Task: estimate the DFT-r2SCAN result for monoclinic U$_6$ON$_5$ (C2/m).
Answer: calculated band gap 0.00 eV

Q: What does DFT-HSE06 give for monoclinic NaAsF$_4$ (P2$_1$/c)?
A: The calculated band gap is 6.67 eV.

Task: estimate the DFT-HSE06 result for triclinic KAgAuBr$_6$ (P1).
Answer: calculated band gap 1.03 eV

Q: What does DFT-HSE06 give for tetragonal WFe$_3$Pd$_{12}$ (P4/mmm)?
A: The calculated band gap is 0.00 eV.

Task: estimate the DFT-r2SCAN result for Ti2MoAl2 (C2/m).
Answer: calculated band gap 0.00 eV

Task: estimate the DFT-r2SCAN result for monoclinic CeY$_2$PuP$_4$ (P2/m).
Answer: calculated band gap 0.00 eV

Q: What does DFT-HSE06 give for monoclinic cesium dititanate (C2/m)?
A: The calculated band gap is 5.17 eV.

Task: estimate the DFT-HSE06 result for triclinic C$_4$H$_6$F$_4$Li$_2$N$_2$O$_{11}$S$_4$ (P-1).
Answer: calculated band gap 5.30 eV

Q: What does DFT-r2SCAN give for Sc2ZrN (Immm)?
A: The calculated band gap is 0.00 eV.

Q: What does DFT-HSE06 give for orthorhombic MgSb (Pnma)?
A: The calculated band gap is 0.00 eV.

Task: estimate the DFT-HSE06 result for monoclinic Ca$_2$Sn$_3$O$_8$ (C2/m).
Answer: calculated band gap 4.32 eV

Q: What does r2SCAN+U+rVV10 give for rhombohedral CsPb$_3$Cu$_4$Cl$_{12}$ (R32)?
A: The calculated band gap is 0.00 eV.

Experiment gives CoTe2 (Pnnm) a band gap of 0 eV (a metal, no gap).
Task: estimate the DFT-HSE06 result for CoTe2 (P63mc).
Answer: calculated band gap 0.00 eV

Task: estimate the r2SCAN+U+rVV10 result for rhombohedral Cs$_2$MnInCl$_6$ (R-3m).
Answer: calculated band gap 0.36 eV

Experimentally, NbO2F (alloy, Pm-3m) has a band gap of 3.1 eV (diffuse reflectance).
Q: What does DFT-HSE06 give for monoclinic niobium dioxyfluoride (Cc)?
A: The calculated band gap is 3.80 eV.

Q: What does r2SCAN+rVV10 give for Cs2LiGeBr5 (Cmc21)?
A: The calculated band gap is 2.76 eV.

Q: What does DFT-r2SCAN give for trigonal HfTaCAs (P-3m1)?
A: The calculated band gap is 0.00 eV.

Task: estimate the DFT-HSE06 result for monoclinic C$_{16}$H$_{17}$NO$_2$S (P2$_1$).
Answer: calculated band gap 4.81 eV

Q: What does DFT-HSE06 give for FrV5Te8 (C2/m)?
A: The calculated band gap is 0.00 eV.

Task: estimate the DFT-HSE06 result for monoclinic CaTiO(PO$_4$) (C2/c).
Answer: calculated band gap 2.98 eV

In the lab, LaRu2 (Fd-3m) shows a band gap of 0 eV (a metal, no gap).
Task: estimate the DFT-r2SCAN result for LaRu2 (P63/mmc).
Answer: calculated band gap 0.00 eV

Task: estimate the DFT-HSE06 result for tetragonal Cs$_3$VBr$_7$ (P4/mbm).
Answer: calculated band gap 1.49 eV

Q: What does DFT-r2SCAN give for tetragonal Mg$_6$RhPt (I4/mmm)?
A: The calculated band gap is 0.00 eV.

Task: estimate the DFT-HSE06 result for CeAg3Br8 (R-3m).
Answer: calculated band gap 0.00 eV

Q: What does DFT-HSE06 give for trigonal KSrNpBr$_6$ (P-31c)?
A: The calculated band gap is 3.80 eV.

Task: estimate the DFT-r2SCAN result for tetragonal Pd$_6$Au$_2$Sn (P4$_2$/mnm).
Answer: calculated band gap 0.00 eV

Task: estimate the DFT-HSE06 result for rhombohedral Na$_2$BaP$_2$O$_7$ (R32).
Answer: calculated band gap 5.79 eV

Task: estimate the DFT-r2SCAN result for orthorhombic NiRh$_{14}$Zn (Amm2).
Answer: calculated band gap 0.00 eV

Task: estimate the DFT-HSE06 result for LiCr2AsO6 (R3).
Answer: calculated band gap 4.23 eV

Task: estimate the r2SCAN+rVV10 result for orthorhombic AgSeH (Aem2).
Answer: calculated band gap 1.25 eV

Task: estimate the DFT-r2SCAN result for tetragonal Cr$_3$Pt$_{12}$Al (P4/mmm).
Answer: calculated band gap 0.00 eV

Task: estimate the DFT-r2SCAN result for cubic Rh$_2$AuSn (Fm-3m).
Answer: calculated band gap 0.00 eV